Calculated properties

## α-CsCl (Pm-3m)
AM05 results
cell volume per atom: 35.2 Å3/atom
observed: volume = 34.84 Å³/atom (diffraction)

## B2 TiRu (Pm-3m, cubic)
PBE results
cell volume per atom: 14.6 Å3/atom
observed: volume = 14.42 Å³/atom (diffraction)